Computed values

Formula  Symmetry  System  Theory  Remark  Result  expt.
In5As2Sb3  R3m  -  PET-OMAD-S (machine-learned potential)  without LO-TO splitting  highest optical phonon frequency at Γ 208 1/cm  -
trigonal Ti₂TaMo₃ intermetallic  P3m1, trigonal  -  PBEsol  -  volume per atom 15.8 Å^3/atom  -
ZrTi2SSe5  Cm  -  TM  doubtful: it includes the strain energy of another functional's geometry  heat of formation -1.28 eV/atom  -
monoclinic TiCu₂Al₃ intermetallic  Pm, monoclinic  -  PET-MAD-S 1.6 (machine-learned potential)  -  modulus of rigidity (Hill average) 48.86 GPa; polycrystalline Young's modulus (Hill) 127.4 GPa; Poisson's ratio (Voigt–Reuss–Hill average) 0.303; longitudinal sound velocity vl (polycrystalline) 5.896 km/s; isotropic aggregate VS 3.133 km/s; elastic-constant Debye temperature TD 430.1 K  -
orthorhombic ScAgSiSn  Pmmm, orthorhombic  -  PBEsol  without LO-TO splitting  highest optical phonon frequency at Γ 277 1/cm  -
ZrTe  P-6m2  +0.8% biaxial strain in the (10-10) plane  HSE06  -  volume per atom 23.9 Å^3/atom  unstrained ZrTe (P-6m2): volume 23.68 Å³/atom (diffraction)
trigonal In₅AlP₄Sb₂  P3m1, trigonal  uniaxially strained by -1.5% along [11̄00]  GAM  -  volume per atom 28.7 Å^3/atom  -
triclinic AgGaGeSeS₃  P1, triclinic  -  r2SCAN+D3(BJ)-ATM  -  electron effective mass 0.28 m0  -
tetragonal TaAg₂In intermetallic  P4mm, tetragonal  -  PBEsol  -  second-order elastic constant C13 109.9 GPa; second-order elastic constant C33 160.5 GPa; second-order elastic constant C44 61.29 GPa; direction-averaged ωp 4.667 eV; basal-plane Drude plasma energy ħω_p 5.009 eV; free-carrier plasma energy in the c direction 3.894 eV  -
triclinic Ca₃MgAs₂N₆  P1, triclinic  -  PBEsol  -  static dielectric constant ε0 11.3  -
RhPdZnGa  F-43m  -  r2SCAN  -  N(E) within ~0.2 eV of EF 0.438 states/eV per atom; average band velocity magnitude at EF 5.375 10⁵ m/s; direction-averaged ωp 5.896 eV; ⟨ρλ⟩ (orientational average) 11.12 10⁻¹⁶ Ω m²  -
tetragonal B₃N₂P  I4̄m2, tetragonal  -  PBEsol  -  lowest zone-centre optic mode frequency (negative when imaginary) 349.1 1/cm; one-third of the trace of the high-frequency dielectric tensor 8.039; isotropically averaged refractive index n(λ → ∞) 2.835  -